First-principles data

chernovite-(Y) (yttrium orthoarsenate) by HSE06 hybrid DFT → calculated band-gap energy 6.2 eV
As2Ni4Zr (space group P42/mnm), (110)-oriented surface by r2SCAN+rVV10 → surface energy per unit area 1.9 J m-2
Y2Cl3 (space group C2/m), (20-1) surface by r2SCAN+rVV10 → CBM depth below vacuum (semi-local functional) 2.93 eV, depth of the valence band maximum below the vacuum level in semilocal DFT 3.76 eV
Zr7N8 (space group P-1), dilute Al solute by r2SCAN meta-GGA → dissolution energy of aluminum -0.79 eV, enthalpy of dissolution per Al atom at saturation 1.50 eV, ΔV per Al atom -5.7 Å3
AuPd2Sc (space group Pmmn), (100)-oriented surface by r2SCAN+rVV10 → electron work function 4.5 eV
CuRa (space group P63/mmc) by r2SCAN+rVV10 → rigidity modulus 7 GPa, E-modulus 18 GPa
K2Sn2Se3 (space group I213) by r2SCAN+rVV10 → rigidity modulus 3 GPa, E-modulus 8 GPa
As2BaGa2 (space group P2/m) by HSE06 hybrid DFT → calculated smallest direct gap 0.55 eV
LiMgZr (space group P-3m1) by r2SCAN meta-GGA → atomic volume 23 A^3/atom
GaO6TaTi (space group P42nm) by the study of doping limits (r2SCAN, against HSE06's band edges) → CBM energy minus n-type Fermi-level pinning energy 0.30 eV, p-type doping limit relative to the valence band maximum 2.05 eV
Al2MgS2Te2 (space group R-3m) by derived from HSE06+D3, and from the study of doping limits (r2SCAN+rVV10, against HSE06's band edges) → Fermi energy range ΔE_F between the two doping limits 1.51 eV
Sr2CdAs2 (space group Cmc21) by r2SCAN meta-GGA → atomic volume 29 A^3/atom [measured: volume 28.52 Å³/atom (150 K, diffraction)]
ordered ZnSnAs1.5P0.5 (space group C2), (100)-oriented surface by r2SCAN+rVV10 → surface energy per unit area 0.9 J m-2
CsNdO8W2 (space group C2/c), neutral W-site vacancy (V_W), μ_W at the W-rich limit by r2SCAN meta-GGA → E_f 13.3 eV
MoO7P2 (space group C2) by r2SCAN+U → heat of formation -2.3 eV/atom
O8SnZr3 (space group P2), (10-1)-oriented surface by G0W0 from r2SCAN, with the vacuum from r2SCAN → E_vac − E_VBM (G0W0, lowest-energy surface) 7.89 eV, G0W0 electron affinity of the most stable surface 2.21 eV
germanium ditelluride (space group Fdd2) by r2SCAN+rVV10 → heat of formation 0.0 eV/atom
InNSc2 (space group P63/mmc) by r2SCAN meta-GGA → bulk modulus 109 GPa
Ag2Se4SiSr (space group I222) by HSE06 hybrid DFT → calculated smallest direct gap 1.34 eV
Co8Fe (space group I4/mmm) by r2SCAN+rVV10 → γ (most stable face and termination) 2.74 J m-2, work function ϕ of the energetically favoured termination of the easiest-to-form crystal face 5.16 eV
MgN5Zr4 (space group I4/m), (310)-oriented surface by the study of adsorption in HSE06+D4 (starting from r2SCAN's structures) → adsorption energy ΔE_S calculated with HSE06+D4 -1.71 eV
tialite (aluminium titanate), Zr-for-Ti substitution (Zr_Ti) by r2SCAN, against HSE06's band edges → donor transition level below the conduction band minimum 4.22 eV, deepest defect transition level, from the nearer of the VBM and CBM 0.53 eV
ordered In0.0625Ga0.9375N (space group Im-3m) by r2SCANh → calculated band-gap energy 1.7 eV
ThCu6Si2 (space group P4/mmm) by r2SCAN meta-GGA → E_form of the lowest-energy stoichiometric antisite pair 0.39 eV
O22Pb18PdTi (space group I4) by HSE06+D3 → calculated band-gap energy 2.2 eV
Ge2Te3 (space group C2/m) by r2SCAN meta-GGA → total magnetic moment per atom 0.0 Bohr magnetons per atom
Fe2Ge3Mn (space group Cmmm), (001)-oriented surface by r2SCAN meta-GGA → surface energy per unit area 1.3 J m-2
Mg2OS (space group Pmmn) by r2SCAN meta-GGA → mass density 2.90 g/cm^3, energy relative to the most stable decomposition products 68 meV per atom, cohesive energy (E_coh) 4.56 eV/atom
Ca2InN4P (space group I-4), (310)-oriented surface by r2SCAN meta-GGA → surface energy per unit area 1.3 J m-2
CuS3Tb4 (space group R-3m) by r2SCAN meta-GGA → mass density 7.57 g/cm^3, energy relative to the most stable decomposition products 44 meV per atom, electronic density of states at the Fermi level N(E_F) 0.45 per eV per atom
CaO8Zn7 (space group P3m1) by HSE06 hybrid DFT → atomic volume 13 A^3/atom
MgSb4Te7 (space group P-3m1), (10-14)-oriented surface by r2SCAN+rVV10 → surface energy per unit area 0.4 J m-2